With PBEsol, we obtain for YRuIr (Imma) (-3.6% biaxial strain in (001), no Poisson relaxation) (remark: doubtful: the average over energy may be far from the value at the Fermi level itself, and can even change the other way) a density of states within about 0.2 eV of the Fermi level of 0.888 states/eV per atom.
Calculations on CeBiTe (P4/nmm) with r2SCAN yield a net magnetic moment of 0.3 μB/atom.
Calculations on Ta<sub>3</sub>Ru<sub>3</sub>Pd<sub>2</sub> (Pmmm) (-0.75% biaxial strain parallel to (100)) with TPSS yield a theoretical band gap of 0.0 eV.
Calculations on LaCuSe (P4/nmm) with HSE06 yield a density of states within about 0.2 eV of the Fermi level of 0.087 states/eV per atom.
Calculations on Nb3Ga2 (P4/mbm) with vdW-DF3-opt2 yield a density of states within about 0.2 eV of the Fermi level of 0.418 states/eV per atom.
With HSE06, we obtain for VO<sub>2</sub> (Pa-3) (using the SnO<sub>2</sub> cell parameters) a net magnetic moment of 0.3 μB/atom.
With SCAN, we obtain for K3BP2 (C2/c) (remark: doubtful: it includes the strain energy of another functional's geometry) a formation energy of -0.5 eV/atom.
With SOGGA, we obtain for Ni<sub>5</sub>AgCu<sub>4</sub>Sn<sub>2</sub> (Cm) a density of states within about 0.4 eV of the Fermi level of 0.551 states/eV per atom.
With PBEsol, we obtain for HfTi<sub>2</sub>Pt (Ama2) a volume of 17 Å³/atom.
Calculations on MoPd<sub>2</sub> (Immm) with r²SCAN-L yield a volume of 15 Å³/atom.
Calculations on Ge<sub>3</sub>Se<sub>4</sub> (C2/m) (-1.6% biaxial strain parallel to (010)) with PBEsol yield a density of states within about 0.2 eV of the Fermi level of 0.349 states/eV per atom, an energy relative to the unstrained cell of 3.748 meV/atom and a mean in-plane stress, positive in tension of -1.497 GPa.
Calculations on CrCu3 (I4/mmm) with mBEEF yield a volume of 12 Å³/atom.
Calculations on Ti<sub>4</sub>NbCo<sub>5</sub> (P4/mmm) with r2SCAN yield a density of states within about 0.2 eV of the Fermi level of 0.729 states/eV per atom, a spin polarisation near the Fermi level of 38.39 % and a largest spin moment on one atom of 1.265 μB.
Calculations on Hg<sub>5</sub>PbS<sub>3</sub>Se<sub>3</sub> (P3m1) with HSE06 yield a theoretical smallest direct gap of 0.532 eV.
Calculations on NbMo<sub>2</sub>Se<sub>4</sub>Te<sub>2</sub> (P-6m2) with LDA yield a density of states within about 0.2 eV of the Fermi level of 0.521 states/eV per atom and a largest spin moment on one atom of 0.005 μB.
With r2SCAN, we obtain for Ba<sub>2</sub>UMnO<sub>6</sub> (Fm-3m) (remark: doubtful) a shear modulus (Hill average) of 54.22 GPa, a Young's modulus (Hill average) of 140.5 GPa, a Poisson's ratio (Hill average) of 0.296, a longitudinal speed of sound in a polycrystal of 5.066 km/s, a transverse speed of sound in a polycrystal of 2.728 km/s and an elastic Debye temperature of 366.6 K.
With MS-B86bl, we obtain for ScSiSe3 (Cmc21) (on the lattice of ScGeSe3) a density of states within about 0.2 eV of the Fermi level of 0.207 states/eV per atom.
With r2SCAN, we obtain for Ge<sub>6</sub>Se<sub>5</sub>Te (C2/m) (uniaxial strain ε = -1.5% along [100]) (remark: doubtful: the gap is so narrow that the bands may be crossed or inverted) a theoretical band gap of 0.0 eV.
With vdW-DF-cx, we obtain for LaAuZn<sub>2</sub>Si (Imm2) a theoretical band gap of 0.0 eV.
With HSE06, we obtain for Hg2Cd4S3Se3 (P3m1) (at 2 GPa) a lattice constant a of 4.217 Å, a lattice constant c of 20.65 Å, a density of 6.180 g/cm³, a mean distance to the nearest neighbour of 2.560 Å, a shortest distance from Se to its first shell of neighbours of 2.607 Å and a longest distance from Se to its first shell of neighbours of 2.645 Å.
Calculations on GdCdAsO (P4/nmm) (-2.4% biaxial strain in the (001) plane) with r²SCANh yield a net magnetic moment of 1.8 μB/atom.
Calculations on Cu<sub>9</sub>Hg<sub>2</sub>Ge (P4/mmm) with MACE-MPA-0 (machine-learned potential) (remark: without LO-TO splitting) yield a highest zone-center phonon frequency of 195 cm-1.
With OFR2, we obtain for LaSb (P4/mmm) a formation energy of -1.1 eV/atom. In experiments on LaSb (Fm-3m), the formation enthalpy is -261.1 kJ/mol (300 K, direct-reaction isoperibol calorimetry).
With MS-PBEl, we obtain for RhCoRu<sub>2</sub>Ni<sub>2</sub> (Cm) (at a pressure of 4 GPa) a theoretical band gap of 0.0 eV.
With PBEsol, we obtain for Cd2Zn4Se3S3 (P1) a formation energy of -0.7 eV/atom.
With LDA, we obtain for Pb<sub>3</sub>Ni<sub>2</sub>O<sub>5</sub> (Cmmm) a net magnetic moment of 0.0 μB/atom.
Calculations on B-Ta<sub>2</sub>O<sub>5</sub> (uniaxial strain ε = -4.5% along [100]) with PBEsol yield a volume of 12 Å³/atom. When unstrained Ta2O5 (Pmmm) is measured, the volume is 12.73 Å³/atom (diffraction).
Calculations on NaLi<sub>2</sub>AcP<sub>2</sub> (P-3m1) (uniaxial strain ε = +1.6% along [0001]) with HSE12 yield an onset of strong absorption (10 per μm) of 2.269 eV, a reflectance at 589 nm of 31.02 %, a refractive index at 589 nm of 3.508, an extinction coefficient at 589 nm of 0.145, a refractive index at 193 nm of 2.137 and an extinction coefficient at 193 nm of 2.644.
With B1WC, we obtain for V<sub>2</sub>CoIrSi<sub>2</sub> (P-4m2) (uniaxial strain ε = +2% along [110]) a theoretical smallest direct gap of 1.220 eV.
With HSE06, we obtain for NbPt<sub>2</sub>Se<sub>4</sub>Te<sub>2</sub> (Cm) a theoretical band gap of 0.0 eV.
Calculations on MgHg<sub>3</sub>Te<sub>4</sub> (R3m) with r²SCAN+rVV10 (remark: doubtful: it includes the strain energy of another functional's geometry) yield a formation energy of -0.4 eV/atom.
Calculations on BaMgPH (P4/nmm) with HSE06 yield a theoretical smallest direct gap of 2.321 eV, a shear modulus (Hill average) of 28.55 GPa, a Young's modulus (Hill average) of 69.88 GPa, an elastic constant C11 of 101.5 GPa, an elastic constant C12 of 12.25 GPa and an elastic constant C13 of 26.94 GPa.